DFT results

SrI2 (Fd-3m) by r²SCAN+rVV10 => volume 47.1 Å³/atom [experiment: SrI2 (Pbca): volume = 41.18 Å³/atom (diffraction)]
Cu2 Fe1 O4 (Fd3̄m) by r2SCAN => largest atomic magnetic moment 3.45 μ_B, volume magnetization μ0M 0.33 T, absolute value of the spin polarization at EF 100 %, ferromagnetic stabilization energy relative to the lowest competing magnetic order 107 meV per magnetic atom
Ba2TaO3(BO3) (Cmcm) by r2SCAN => volume 15.4 Å³/atom
Y2Ir7 (R-3m) by r2SCAN => ΔHf -0.55 eV/atom
Ac2 Co1 Np1 O7 (Imma) by r2SCAN => ρ 8.65 g cm⁻³, formation energy with respect to competing phases 136 meV atom⁻¹, energy of cohesion 6.24 eV/atom
Ge3 Mn2 O8 (P6₃/mmc) by r²SCAN+U+rVV10 => ρ 5.40 g cm⁻³, formation energy with respect to competing phases 82 meV atom⁻¹
Hf1 Os2 Sn1 (Fm3̄m), compare: mixture by BEEF-vdW against the same mixture => formation energy from competing phases (BEEF-vdW) 97 meV atom⁻¹
Ca3 Mn6 Ni1 O16 (Cm) by r2SCAN => largest atomic magnetic moment 2.51 μ_B, volume magnetization μ0M 0.00 T, ferromagnetic stabilization energy relative to the lowest competing magnetic order -28 meV per magnetic atom
B1 C1 Li1 O4 (I4̄) by r2SCAN => net magnetization 0.00 μB per atom
CsPaS3 (Pm-3m), element: Cs by PBEsol, harmonic => softest optical mode frequency at q = 0 in GGA-PBEsol (negative if unstable) 63 1/cm, PBEsol maximum zone-center phonon frequency without the nonanalytic term 274 1/cm, PBEsol frequency of the softest cell-doubling mode (negative values denote imaginary modes) 47 1/cm, PBEsol frequency of the most unstable phonon mode (negative, or 0 if no mode is unstable) 0 1/cm, ω_max (PBEsol phonons) 420 1/cm, PBEsol mean phonon frequency ⟨ω⟩ 140 1/cm
Y3BiTe6 (Pm) by PBE => net magnetization 0.00 μB per atom
Ge2 H4 Mn3 O9 (P31m) by r²SCAN+rVV10 => ρ 3.80 g cm⁻³, formation energy with respect to competing phases 20 meV atom⁻¹, energy of cohesion 4.61 eV/atom
F3 In1 V1 (Pm3̄m), start: HSE06 by spin-polarised G₀W₀@HSE06 (with PBE+U's spin-orbit coupling added) => G0W0(HSE06) quasiparticle gap including SOC 3.41 eV, exchange splitting of the conduction band minimum from G0W0 on top of HSE06 including spin-orbit coupling 0.00 eV
RbHgAsO4 (I-4) by HSE06 => ΔHf -1.20 eV/atom
Cs1 F6 V2 (Imma) by r²SCAN+rVV10 => largest atomic magnetic moment 1.93 μ_B, volume magnetization μ0M 0.41 T, absolute value of the spin polarization at EF 100 %, ferromagnetic stabilization energy relative to the lowest competing magnetic order 18 meV per magnetic atom
PdCu4Zn2Sn (R3m) by r2SCAN => ΔHf -0.12 eV/atom